Computed values

[r2SCAN] ordered AlP0.75As0.25 (I-42m): calculated VBM–CBM gap = 1.75 eV
[r2SCAN+rVV10] MoV2S6 (P4_2/mnm): calculated VBM–CBM gap = 0.00 eV
[HSE06@PBE] MgZnO2 (R-3m): calculated VBM–CBM gap = 4.17 eV; vs expt.: Mg0.5Zn0.5O (alloy): band gap = 4.5 eV (film, metastable solid solution)
[PBEsol] GaScAu2O4 (P-3m1) (remark: doubtful: the gap is so narrow that the bands may be crossed or inverted): calculated VBM–CBM gap = 0.07 eV
[HSE06@PBE] SnO (Cmce), started as Cmce: calculated VBM–CBM gap = 2.15 eV; vs expt.: SnO (P4/nmm): band gap = 0.7 eV (indirect, approximate)
[PBEsol] FeCoPtNi (Pmmm), -0.8% biaxial strain in the (010) plane: calculated VBM–CBM gap = 0.00 eV
[r2SCAN] ordered Mg0.25Zn0.75Te (Amm2), +1.5% biaxial strain in the (001) plane: calculated VBM–CBM gap = 1.68 eV; vs expt.: unstrained Mg0.25Zn0.75Te (alloy, F-43m): band gap = 2.4 eV (UV-vis-NIR transmittance)
[PBE] PdPtSi2 (Pmn2_1), +2.4% biaxial strain in the (100) plane, other dimensions held: calculated VBM–CBM gap = 0.00 eV
[B3PW91] CsCl-type TlI (Pm-3m): calculated VBM–CBM gap = 2.79 eV; vs expt.: TlI (Cmcm): band gap = 2.8 eV
[GW (G₀W₀@PBE)] ordered Ge0.75Si0.25O2 (C2/m), -2.4% uniaxial strain along [100]: calculated VBM–CBM gap = 4.72 eV
[PBE+D3(BJ)] AgAsNF (R3m), on the lattice of NaAsNF: calculated VBM–CBM gap = 0.65 eV
[LAK] ZnGaInO4 (R3m), -3.6% uniaxial strain along [0001], other dimensions held: calculated VBM–CBM gap = 2.17 eV; vs expt.: unstrained ZnGaInO4 (R-3m): band gap = 3.27 eV (powder, optical gap)
[PBE] HfWTi2O8 (P-4m2), +2% biaxial strain in the (110) plane: calculated VBM–CBM gap = 0.00 eV
[LDA] AlCaLiP2 (Pmmm): calculated VBM–CBM gap = 0.00 eV
[HSE06@PBE] pyrochlore In2Ge2O7, +3.6% biaxial strain in the (001) plane: calculated VBM–CBM gap = 2.30 eV; vs expt.: unstrained In2Ge2O7 (C2/m): band gap = 4.43 eV
[r2SCAN] TiSi2O6 (C2), +1% biaxial strain in the (100) plane: calculated VBM–CBM gap = 4.77 eV
[HSE06@PBE] ordered InTe0.5S0.5 (Cm): calculated VBM–CBM gap = 1.23 eV
[LDA] Hf2ZrWC4 (C2/m): calculated VBM–CBM gap = 0.00 eV
[PBE] Zr3GeO8 (Pmmm), on the lattice of Sn3GeO8: calculated VBM–CBM gap = 1.45 eV
[AM05+U] In2O3 (P-4m2), on the lattice of Gd2O3: calculated VBM–CBM gap = 0.00 eV; vs expt.: unstrained In2O3 (bixbyite): optical gap = 3.7 eV (onset of strong direct absorption, not the fundamental gap, optical absorption)
[HSE06] ordered Ga0.5Al0.5N (P3m1), P3m1 order with 12% unlike pairs: calculated VBM–CBM gap = 3.56 eV
[revPBE] chalcopyrite GaAgS2 (I-42d), +2% biaxial strain in the (001) plane: calculated VBM–CBM gap = 1.02 eV; vs expt.: unstrained GaAgS2 (I-42d): band gap = 2.7 eV
[LDA] PdCoSi (P-62m), spins ferromagnetic: calculated VBM–CBM gap = 0.00 eV
[PBEsol] V2TaNbSi4 (Pmmm), on the lattice of HfTaV2Si4: calculated VBM–CBM gap = 0.00 eV
[rev-vdW-DF2] NbTaLi2O6 (R3), at 5 GPa: calculated VBM–CBM gap = 4.09 eV
[PW91] Sn2In2Au (Aea2), +4.5% biaxial strain in the (001) plane: calculated VBM–CBM gap = 0.00 eV
[r2SCAN] Ta2O5 (I4/mmm): calculated VBM–CBM gap = 2.11 eV; vs expt.: Ta2O5 (phase not stated): band gap = 3.9 eV
[HSEsol] Sc2S2Se (I-4m2): calculated VBM–CBM gap = 1.19 eV
[HSE06] Cd4SSeTe2 (Pm), +1% uniaxial strain along [010], other dimensions held: calculated VBM–CBM gap = 0.67 eV
[WC] GaY3P4 (Pm-3m), on the lattice of Y3InP4: calculated VBM–CBM gap = 0.00 eV
[HSE06@PBE] MgSr2Ge2O7 (P-42_1m), +1% uniaxial strain along [001]: calculated VBM–CBM gap = 5.45 eV
[HSE06@PBE] In3Ga3WO12 (R3): calculated VBM–CBM gap = 3.36 eV